DFT results

hexagonal yttrium nickel arsenide (Y2Ni12As7) (P-6, No. 174) by r2SCAN+rVV10 => compression modulus 165 GPa
orthorhombic intermetallic Sc4Ni2In5 (Pbam, No. 55) by r2SCAN meta-GGA => compression modulus 83 GPa
Ag2CdSiSeS3 (P1) by r2SCAN meta-GGA => compression modulus 54 GPa
trigonal potassium copper sulfide (KCu4S4) (P-3m1, No. 164) by r2SCAN meta-GGA => compression modulus 66 GPa
orthorhombic silver gallium selenide (AgGa5Se8) (Amm2, No. 38) by r2SCAN+rVV10 => compression modulus 46 GPa
monoclinic Cu2GaAlSe2S2 (C2, No. 5) by r2SCAN meta-GGA => compression modulus 78 GPa
ZnNi15Si8O32 (C2/m) by r2SCAN+U => compression modulus 224 GPa
beta-MoB (Cmcm, No. 63) by r2SCAN meta-GGA => compression modulus 324 GPa [measured: MoB (I41/amd): bulk modulus 311 GPa (powder, angle-dispersive X-ray diffraction in a diamond anvil cell)]
orthorhombic BiSnO2Br (Cmcm, No. 63) by r2SCAN+rVV10 => compression modulus 55 GPa
orthorhombic indium molybdenum oxide (InMoO4) (Cmmm, No. 65) by r2SCAN meta-GGA => compression modulus 208 GPa
monoclinic NaAl(AsO4)F (C2/c, No. 15) by r2SCAN+rVV10 => compression modulus 109 GPa
tetragonal manganese nickel germanide (Mn3Ni7Ge2) (I4/mmm, No. 139) by r2SCAN meta-GGA => compression modulus 174 GPa
Sc2Ti2O7 (C2/m) by r2SCAN meta-GGA => compression modulus 168 GPa
TiMo2C2 (C2/c) by r2SCAN+rVV10 => compression modulus 250 GPa
Zr5Sb3O (P63/mcm) by r2SCAN meta-GGA => compression modulus 132 GPa
orthorhombic ordered ZnTe0.25Se0.75 (Pmm2, No. 25) by r2SCAN+rVV10 => compression modulus 63 GPa